Simulation summary

orthorhombic Cs2HgSnPo4 (C222) by HSE06 hybrid DFT => theoretical E_gap 0.29 eV
rhombohedral Pb2TeSe (R-3m) by HSE06 hybrid DFT => theoretical E_gap 0.95 eV; vs experiment: PbSe0.5Te0.5 (alloy, Fm-3m): band gap 0.3 eV (300 K, optical gap)
orthorhombic Cr2VO6 (Cmcm) by r2SCAN+U => theoretical E_gap 0.77 eV
trigonal Cs3As2Cl9 (P-3m1) by HSE06 hybrid DFT => theoretical E_gap 3.21 eV
monoclinic Si2AsPH2 (P2_1) by HSE06 hybrid DFT => theoretical E_gap 2.94 eV
orthorhombic PtSnS (Pca2_1) by r2SCAN+rVV10 => theoretical E_gap 0.78 eV
trigonal RbLiBeF4 (P3) by DD-r2SCANH with spin-orbit coupling => theoretical E_gap 13.23 eV
tetragonal Ta2ReB2 (P4/mbm) by r2SCAN meta-GGA => theoretical E_gap 0.00 eV
GaAlN2 (P3m1) by HSE06 hybrid DFT => theoretical E_gap 4.24 eV
monoclinic PdICl (P2_1/c) by HSE06 hybrid DFT => theoretical E_gap 1.92 eV
tetragonal Li5CuO2S (P4/mmm) by HSE06 hybrid DFT => theoretical E_gap 3.67 eV
orthorhombic BaTa2O6 (Amm2) by HSE06 hybrid DFT => theoretical E_gap 3.85 eV; vs experiment: BaTa2O6 (orthorhombic): band gap 4.1 eV
rhombohedral K2Pt4Ge2F (R-3m) by r2SCAN meta-GGA => theoretical E_gap 0.00 eV
trigonal K2PdC2 (P-3m1) by HSE06 hybrid DFT => theoretical E_gap 2.27 eV; vs experiment: optical gap 2.55 eV (at the absorption edge's inflection point, at an unstated temperature, by diffuse reflectance, on a powder)
hexagonal YCl3 (P6_3/m) by r2SCAN meta-GGA => theoretical E_gap 4.46 eV
monoclinic CsCoS2 (C2/c) by r2SCAN meta-GGA => theoretical E_gap 0.00 eV
layered perovskite Rb2MgF4 by r2SCAN meta-GGA => theoretical E_gap 7.30 eV
cubic Rb3SbSe4 (I-43m) by r2SCAN+rVV10 => theoretical E_gap 1.91 eV
rhombohedral PbSe (R3m) by HSE06 hybrid DFT => theoretical E_gap 0.60 eV; vs experiment: PbSe (cubic, Fm-3m): band gap 0.27 eV (300 K)
siderite (FeCO3) (R-3c) by DFT (PBE) => theoretical E_gap 0.33 eV
Sr2Sb2O2S3 (P2/c) by r2SCAN meta-GGA => theoretical E_gap 1.79 eV; vs experiment: Sr2Sb2O2S3 (P21/c): band gap 2.44 eV (powder, diffuse reflectance)
tetragonal TcCl2F2 (I-42m) by HSE06 hybrid DFT => theoretical E_gap 2.81 eV
VSb2 (I4/mcm) by DFT (PBEsol) => theoretical E_gap 0.00 eV
tetragonal Li3SbS4 (I-42m) by r2SCANh => theoretical E_gap 3.34 eV